With DFT (PBEsol), we obtain for Ba2Fe4P3Br3 in Amm2, No. 38 (-3% uniaxial strain along [100]) a density of states within about 0.4 eV of the Fermi level of 0.649 states/eV per atom, a spin polarisation near the Fermi level of -26.98 %, a largest spin moment on one atom of 2.250 μB and a uniaxial stress, positive in tension of -1.808 GPa. With DFT (PBE), we obtain for ordered Ta0.5Nb0.5W in P2/m, No. 10 (-1% biaxial strain in the (001) plane) a density of states within about 0.2 eV of the Fermi level of 0.666 states/eV per atom. Calculations on rocksalt ZrN in Fm-3m, No. 225 with DFT (PBE) yield an elastic constant C44 of 119.3 GPa, a Poisson's ratio (Hill average) of 0.249, a longitudinal speed of sound in a polycrystal of 7.922 km/s, a transverse speed of sound in a polycrystal of 4.579 km/s and an elastic Debye temperature of 660.2 K. Experimentally, ZrN (Fm-3m) has a C44 of 138 GPa (295 K, neutron scattering), a Poisson's ratio of 0.25 and a Debye temperature of 515 K (B1, calorimetric, computed per mole of metal atoms only, low-temperature specific heat). With DFT (PBE), we obtain for TiMo2 in I4/mmm, No. 139 (remark: without LO-TO splitting) a highest zone-center phonon of 256 cm-1. Calculations on In3Ga2AlSb6 in Cm, No. 8 with MACE-MPA-0 (machine-learned potential) (remark: without LO-TO splitting) yield a highest zone-center phonon of 283 cm-1. With PBE+SOC, we obtain for rutile SnO2 in P4_2/mnm, No. 136 (+1.5% shear strain between [100] and [001]) a calculated band gap of 0.7 eV. In the lab, unstrained SnO2 (rutile, P42/mnm) shows a band gap of 3.8 eV (powder, UV-vis-NIR diffuse reflectance). Calculations on In2Ga2NAs3 in Pm, No. 6 with DFT (PBE) yield a volume of 23 Å³/atom. Calculations on ordered Ge0.125Si0.875C in P3m1, No. 156 with HSE06@PBE yield a calculated smallest direct gap of 4.370 eV. With DFT (PBE), we obtain for calcite-type VBO3 in R-3c (-1.2% biaxial strain in the (0001) plane) a density of states within about 0.2 eV of the Fermi level of 0.382 states/eV per atom, a spin polarisation near the Fermi level of 100 % and a largest spin moment on one atom of 1.902 μB. Calculations on TiNbMo2N4 in Cm, No. 8 (at 4.5 GPa) with DFT (PBEsol) yield a volume of 10 Å³/atom. Calculations on Ti3CoPd2Ge3 in Amm2 with r2SCAN meta-GGA yield a volume of 15 Å³/atom. Calculations on PtGeSSe in P4mm, No. 99 with MACE-MPA-0 (machine-learned potential) yield a highest zone-centre vibration of the computed cell of 306.5 cm⁻¹. Calculations on Li6CoMnN4 in I222, No. 23 (-1.5% biaxial strain in the (001) plane) with r2SCAN+rVV10 (remark: doubtful) yield a density of states within about 0.4 eV of the Fermi level of 0.389 states/eV per atom. Calculations on η2-AlCu in C2/m (started as P-1) with EAM (force field) yield an energy relative to the C2/m structure of 0.00 meV/atom. Calculations on MgIr6Ga6 in P6/mmm, No. 191 (at 4 GPa) with DFT-LDA yield a density of states within about 0.4 eV of the Fermi level of 0.611 states/eV per atom. Calculations on LaBiAl2O6 in I-42m, No. 121 with r2SCAN+D3(BJ) yield a calculated band gap of 3.1 eV. Calculations on chalcopyrite MgSiN2 in I-42d, No. 122 (-1.6% uniaxial strain along [001]) with DFT (PBEsol) yield an energy relative to the unstrained cell of 0.607 meV/atom and a uniaxial stress, positive in tension of -1.123 GPa. With DFT (PBE), we obtain for CuAuSn in I4/mmm a lattice constant a of 4.169 Å, a lattice constant c of 12.96 Å, a density of 11.19 g/cm³, a mean distance to the nearest neighbour of 2.714 Å, a shortest distance from Cu to its first shell of neighbours of 2.682 Å and a longest distance from Cu to its first shell of neighbours of 2.948 Å. With PBE+D3(BJ), we obtain for an atomically thin sheet of GaS (on the lattice of GaSe) an ionization potential of 6.0 eV. Calculations on CdVO3 in Cmcm, No. 63 with DFT (PBEsol) yield a volume of 16 Å³/atom. Experiment gives CdVO3 (Pnma) a volume of 13.39 Å³/atom (diffraction). Calculations on Au2Ta2P3Cl3 in Amm2, No. 38 with MACE-MPA-0 (machine-learned potential) yield a lowest optical phonon at the zone centre (negative if imaginary) of 25.51 cm⁻¹. With PBE+D3(BJ), we obtain for AuGaOSe in Pmm2, No. 25 (at 2 GPa) a volume of 16 Å³/atom. With PET-MAD-S 1.6 (machine-learned potential), we obtain for WPtS2Te2 in Cm, No. 8 a formation energy of -0.4 eV/atom. Calculations on Sr2ZrTiO6 in Pmm2 with LAK (remark: doubtful: it includes the strain energy of another functional's geometry) yield a formation energy of -3.5 eV/atom.